Simulation summary

Within r2SCAN, a two-dimensional crystal of ordered Sn0.5Ge0.5Bi2Se4 (+2% in-plane biaxial strain) (remark: doubtful) is found to have a work function of 5.91 eV.
AlBNAs (space group P-6m2) was studied in SCAN (remark: doubtful: it includes the strain energy of another functional's geometry), where its formation enthalpy equals -0.30 eV/atom.
Within GFN1-xTB (tight binding), ordered W0.5Mo0.5SSe (space group No. 156) is found to have a mean atomic volume of 18.3 Å³ per atom.
Cd5 S5 Se1 Zn1 (space group No. 3) (uniaxial strain ε = -3% along [001]) was studied in LDA, where its average electron effective mass equals 0.09 m0.
A sheet of InSbSe2Te was studied in PW91 (remark: doubtful), where its electron affinity (EA) equals 5.00 eV.
Co1 Ni1 Si4 (space group No. 12) ((001) biaxial strain, ε = +1.5%) was studied in SevenNet-l3i5 (machine-learned potential), where its strain energy equals 2.635 meV per atom and its ⟨σ∥⟩ (tension positive) equals 2.182 GPa.
Li4 O8 Se1 Te1 (space group No. 38) ((001) biaxial strain, ε = -1.5%) was studied in PBEsol, where its strain energy equals 1.616 meV per atom and its ⟨σ∥⟩ (tension positive) equals -1.225 GPa.
ordered Mg0.25Cd0.5Zn0.25O (space group No. 156) ((10-10) biaxial strain, ε = +2.4%) was studied in PBEsol (remark: doubtful: the gap is so narrow that the bands may be crossed or inverted), where its computed direct band gap equals 0.052 eV.
antiperovskite Co3SnC (space group No. 221) was studied in PBEsol, where its formation enthalpy equals -0.08 eV/atom.
In the lab, Au (P63/mmc) shows a volume of 17.77 Å³/atom (diffraction). Within PET-OMat-S (machine-learned potential), 2H-gold is found to have a mean atomic volume of 18.0 Å³ per atom.
Within rSCAN, α-quartz silicon(IV) oxide (space group No. 152) (remark: doubtful: it includes the strain energy of another functional's geometry) is found to have a relative energy E_rel (reference: P41212 structure) of -7.64 meV per atom.
Within r2SCAN, SrAl2HfO6 (space group P4/mmm) (remark: doubtful) is found to have a hole conductivity effective mass (directional harmonic mean) of 0.860 m0.
Ca1 Ga1 Ge1 H1 (space group No. 156) was studied in PBE, where its hole conductivity effective mass (directional harmonic mean) equals 0.141 m0.
N4 Nb1 Ti2 V1 (space group No. 160) ((10-10) biaxial strain, ε = +3%) was studied in BLYP, where its density of states N(E) averaged over approximately EF ± 0.2 eV equals 0.569 states/eV per atom.
Within HSE06, Bi1 S3 Sb1 (space group No. 12) (lattice fixed to that of BiSbSe3) is found to have a computed direct band gap of 1.633 eV.
Within AM05, Al2 In3 N6 Sc1 (space group No. 157) (uniaxial strain ε = -1.6% along [11-20]) is found to have an average electron effective mass of 0.19 m0.
Experimentally, unstrained Ta2O5 (Amm2) has a band gap of 4.0 eV (powder, diffuse reflectance). Within PBE, Ta2O5 (ditantalum pentoxide) (space group No. 59) ((001) biaxial strain, ε = +1%) is found to have a computed direct band gap of 2.762 eV.
WMoSe4 (space group P-6m2) (+2% biaxial strain in the (0001) plane, other dimensions held) was studied in PBE+D3(BJ) (remark: without LO-TO splitting), where its top zone-centre optical mode equals 342 cm⁻¹.
MgAgAs-type TiPtGe ((001) biaxial strain, ε = +1.6%) was studied in PBE, where its hole conductivity effective mass (directional harmonic mean) equals 0.637 m0, its strain energy equals 5.050 meV per atom and its ⟨σ∥⟩ (tension positive) equals 2.801 GPa.
As measured, ZrAl3 (tetragonal, I4/mmm) at ambient pressure has a band gap of 0 eV (a metal, no gap). Within LDA, tetragonal zirconium trialuminide (at a pressure of 15 GPa) is found to have a computed band gap of 0.00 eV.
FeSbO4 (ferric antimonate) (space group No. 22) was studied in PBE, where its formation enthalpy equals -1.27 eV/atom.
Within PBE+D3(BJ), ordered W0.5Mo0.5Te2 (space group No. 11) ([010]–[001] shear strain: +4.5%) is found to have an average nearest-neighbour interatomic distance of 2.728 Å, a distance from molybdenum to the closest atom in its first coordination shell of 2.697 Å and a longest Mo–neighbour distance in the first coordination sphere of 2.874 Å.
When Mg0.25Zn0.75O (alloy, wurtzite, P63mc) is measured, the band gap is 3.8 eV (film, 300 K, optical absorption). Within PBE+D3(BJ), ordered Mg0.25Zn0.75O (space group No. 121) ((100) biaxial strain, ε = -1.5%) is found to have a computed direct band gap of 1.241 eV.
Within LDA, Al1 B2 N4 Y1 (space group No. 187) (remark: doubtful: it includes the strain energy of another functional's geometry) is found to have a formation enthalpy of 0.16 eV/atom.